DFT results

HSEsol predicts that KAuC2 (P4_2/mmc) has a calculated band gap of 2.9 eV.
r2SCAN gives LaY5Al4 (P4/mmm) a density of states within about 0.2 eV of the Fermi level of 0.585 states/eV per atom.
HSE06 gives SnGe5S2Te4 (Cm) (remark: doubtful) a mean electron mass of 0.23 m_e.
BEEF-vdW gives Na2BrI (R-3m) a volume of 31 Å³/atom.
BLYP+D3 predicts that BaInP (P3m1) (remark: without LO-TO splitting) has a top optical phonon of 207 cm-1.
PET-OMat-S (machine-learned potential) gives SrMg3Ag2 (P6/mmm) a volume of 25 Å³/atom.
PBEsol gives CdAlAsO (Pca2_1) a bulk modulus of 77 GPa.
r2SCAN predicts that Ti (P6/mmm) (+2.4% uniaxial strain along [1-100]) (remark: without LO-TO splitting) has a top optical phonon of 233 cm-1.
r2SCAN gives SnSi4C5 (I-4) an elastic constant C13 of 126.7 GPa, an elastic constant C33 of 369.8 GPa, an elastic constant C44 of 223.0 GPa, a Poisson's ratio (Hill average) of 0.172, a Vickers hardness (empirical estimate) of 26.19 GPa and a longitudinal speed of sound in a polycrystal of 10.11 km/s.
Experimentally, Ni3Co (Fm-3m) has an ordered moment of 1.9 μB (for Co, neutron diffraction). vdW-DF-cx gives L12 Ni3Co (Pm-3m) a density of states within about 0.4 eV of the Fermi level of 1.423 states/eV per atom, a spin polarisation near the Fermi level of -72.65 % and a largest spin moment on one atom of 1.670 μB.
In the lab, KCuO (I4/mmm) shows a volume of 19.82 Å³/atom (diffraction). r2SCAN gives KCuO (I4/mmm) a volume of 20 Å³/atom.
PET-MAD-S 1.6 (machine-learned potential) gives Ag2Ru5 (I4/mmm) an energy of formation of 0.2 eV/atom.
PET-OMAD-S (machine-learned potential) predicts that In5P2As3 (I-4m2) has a volume of 27 Å³/atom.
SevenNet-l3i5 (machine-learned potential) predicts that HfTaNbC3 (I4mm) has a bulk modulus of 279 GPa.
BLYP gives ReFeB2 (Amm2) (remark: doubtful: it includes the strain energy of another functional's geometry) an energy of formation of -0.1 eV/atom.
PBEsol gives Li5AgH4At2 (C222) a mean electron mass of 0.64 m_e.